First-principles data

Sr$_{2}$TiSnO$_{6}$ [P4/mmm, tetragonal], on the lattice of Ba2TiSnO6 by GGA-PBE -> lowest q = 0 optical phonon frequency ν$_{opt}$ (minus sign if imaginary) -296.2 1/cm, orientationally averaged electronic relative permittivity ε$_{r}$,∞ 5.176, long-wavelength index of refraction (isotropic average) 2.275, extraordinary minus ordinary refractive index 0.044
Ru$_{2}$GeSi [P2$_{1}$, monoclinic], +0.5% biaxial strain in the (001) plane by HSE06@PBE (remark: doubtful: the step to a band edge, which was taken from another method's bands, may not hold here) -> theoretical E$_{g}$ 0.21 eV [expt.: unstrained RuSi0.5Ge0.5 (alloy, P213): band gap = 0.2 eV (electrical transport)]